Computed values

Q: What does PBE+D3(BJ) give for 1T-hafnium(IV) sulfide (No. 164) (-3% biaxial strain in the (0001) plane) (remark: without LO-TO splitting)?
A: The highest zone-center phonon frequency is 350 cm⁻¹.
When unstrained HfS2 (P-3m1) is measured, the highest zone-centre phonon is 338 cm⁻¹ (Raman at room temperature).

Q: What does revTPSS give for Ga2TeS (R-3m) (+0.5% biaxial strain in the (10-10) plane)?
A: The calculated band gap is 0.00 eV.

Task: estimate the PBEsol result for KNaAl2Te4 (I422) (-1.5% uniaxial strain along [001]).
Answer: lowest optical phonon at the zone centre (negative if imaginary) 47.60 cm⁻¹

Q: What does r2SCAN give for VTi2S4Se2 (No. 156) (remark: doubtful: it includes the strain energy of another functional's geometry)?
A: The formation energy is -1.23 eV per atom.